Computed values

* Ti3MoSi2 in P4/mmm: PET-MAD-S 1.6 (machine-learned potential) lowest zone-centre optic mode frequency (negative when imaginary) 123.3 1/cm
* Fe3Ir4Ga in P4/mmm: r2SCAN meta-GGA (remark: without LO-TO splitting) top zone-centre optical mode 289 1/cm
* graphite (C) in P63/mmc, started as P63/mmc: DFT-LDA energy relative to the diamond cubic phase 7.11 meV atom⁻¹
* TeO3 in R-3c, +1.6% uniaxial strain along [0001]: DFT (PBEsol) V/N 11.8 Å^3/atom; vs experiment: unstrained TeO3 (R-3c): volume 11.27 Å³/atom (diffraction)
* Mn2CoGa in F-43m, (111) in-plane biaxial strain of +2.4%: DFT (PBEsol) (remark: doubtful) V/N 11.8 Å^3/atom
* Mo2CuB2 in Immm: DFT (PBEsol) resistivity ρ at 300 K 16.8 μΩ cm
* Ga2AlSb3 in P3m1: r2SCAN0 theoretical minimum direct band gap 1.738 eV
* GaBNP in P3m1, at 8 GPa: HSE06 hybrid DFT theoretical band gap 1.63 eV